scheelite-type YVO4 (I41/a, #88) / PET-OMAD-S (machine-learned potential) / volume: 12 Å³ per atom; vs observed: YVO4 (I41/amd): volume 13.28 Å³/atom (diffraction)
RuCo3Si8 (Cmmm, #65) / LDA / density of states within about 0.4 eV of the Fermi level: 0.400 states/eV per atom
WPF (P-6m2, #187) / LDA (VWN) / density of states within about 0.2 eV of the Fermi level: 0.916 states/eV per atom
gamma-TaNO, -1% [010] uniaxial strain / PBEsol / hole mass (harmonic mean over directions): 1.044 m_e / energy relative to the unstrained cell: 1.343 meV/atom / uniaxial stress, positive in tension: -3.003 GPa
TiSiS4 (P-4m2, #115) / GW (G₀W₀@PBE) / computed band gap: 2.1 eV
CoZnSiO4 (Imma, #74) / PBEsol / electron effective mass: 2.27 electron masses
BiScO3 (P3m1), on the lattice of LuScO3 / PET-OMat-S (machine-learned potential) / shear modulus (Hill average): 41.20 GPa / Young's modulus (Hill average): 116.6 GPa / elastic constant C11: 282.4 GPa / elastic constant C12: 241.9 GPa / elastic constant C13: 197.9 GPa / elastic constant C33: 246.1 GPa
ordered Ga0.125Al0.875N (Pmm2, #25), +1.5% [001] uniaxial strain / PBEsol / volume: 11 Å³ per atom
ordered Ge1.5Sn1.5N4 (P-6, #174) / PBEsol / computed band gap: 0.6 eV
Al3P2As (Imm2) / PBEsol / hole mass (harmonic mean over directions): 0.308 m_e / shear modulus (Hill average): 43.62 GPa / Young's modulus (Hill average): 111.1 GPa
SrZrO3 (Amm2, #38) / PBE / density: 5.191 g/cm³ / mean distance to the nearest neighbour: 2.172 Å / lattice constant a: 4.158 Å / lattice constant b: 5.881 Å / lattice constant c: 5.936 Å / mean distance from the Zr site to its 6 nearest neighbours: 2.089 Å; vs observed: SrZrO3 (Pnma): density 5.48 g/cm³
Ge2SeTe (Cm), Cm order with 39% unlike pairs / PBEsol / volume: 24 Å³ per atom
ordered Sn0.5Si0.5O2 (Cmmm, #65), +6.75% shear deformation between [001] and [010] / r2SCAN / electron effective mass: 0.30 electron masses
Pt10Tl2AsP (Pmmm, #47) / PET-OMAD-S (machine-learned potential) / bulk modulus: 205 GPa
TiSe2 (P42/nmc, #137), at 2 gigapascals / r2SCAN / volume: 21 Å³ per atom; vs observed: TiSe2 (P-3m1) at ambient pressure: volume 21.60 Å³/atom (diffraction)
Lu2GaAlO6 (Cm, #8) / PBEsol / density: 7.840 g/cm³ / mean distance to the nearest neighbour: 1.922 Å / lattice constant a: 12.04 Å / lattice constant b: 3.223 Å / lattice constant c: 5.934 Å / β of the conventional cell: 93.89 °
ordered GaTe0.25Se0.75 (P2/m, #10), +3% (001) biaxial strain / PBE+D3(BJ) / volume: 27 Å³ per atom
rock-salt CsF (Fm-3m) / rVV10 / electron effective mass: 0.40 electron masses
SnGeSTe (Cm), -2% uniaxial strain along [010] / PBE / volume: 27 Å³ per atom
NaLiNb2O6 (R3, #146), at 12 gigapascals / PBE / lattice constant a: 5.220 Å / lattice constant c: 13.59 Å / density: 4.843 g/cm³ / mean distance to the nearest neighbour: 1.931 Å / shortest distance from Na to its first shell of neighbours: 2.189 Å / longest distance from Na to its first shell of neighbours: 2.451 Å
NbMoO5 (Amm2, #38) / LAK / spin polarisation near the Fermi level: 73.46 % / largest spin moment on one atom: 0.877 μB
Sc2GaN3 (P-3m1, #164), -0.8% [11-20] uniaxial strain / PBEsol / energy relative to the unstrained cell: 0.737 meV/atom / uniaxial stress, positive in tension: -2.675 GPa
ordered Ta0.4Nb0.6N (R-3m, #166) / PBE / volume: 11 Å³ per atom
ordered Hf0.5Zr0.5O2 (I41md, #109) / PBEsol / volume: 13 Å³ per atom
Hf2Si3C5 (P3m1, #156), +3% (11-20) biaxial strain / LDA / computed band gap: 0.9 eV
AlAs, -2% [111] uniaxial strain / PBE / volume: 23 Å³ per atom; vs observed: unstrained AlAs (F-43m): volume 22.67 Å³/atom (diffraction)
MoC2 (P63/mmc, #194), lattice fixed to that of MoB2 / PBEsol / density of states within about 0.4 eV of the Fermi level: 0.497 states/eV per atom
ordered SnS0.5Se0.5, 2D sheet, lattice fixed to that of Ge2SSe / r2SCAN / electron affinity: 3.2 eV
Cu6Ir3Pt (P-6m2, #187), under biaxial strain of +2.4% in the (0001) plane, other dimensions fixed / PBEsol / density of states within about 0.2 eV of the Fermi level: 1.016 states/eV per atom / mean in-plane stress, positive in tension: 11.91 GPa
B20 CoSi (P213, #198), under biaxial strain of -3% in the (001) plane, other dimensions fixed / PBEsol / energy relative to the unstrained cell: 37.70 meV/atom / mean in-plane stress, positive in tension: -20.45 GPa
TaNbWC3 (P3m1, #156) / PET-OMAD-S (machine-learned potential) / elastic constant C44: 185.6 GPa / Poisson's ratio (Hill average): 0.311 / longitudinal speed of sound in a polycrystal: 6.206 km/s / transverse speed of sound in a polycrystal: 3.253 km/s / elastic Debye temperature: 490.9 K
ordered Ge0.5Si0.5O2 (P2, #3) / PBE / computed band gap: 4.1 eV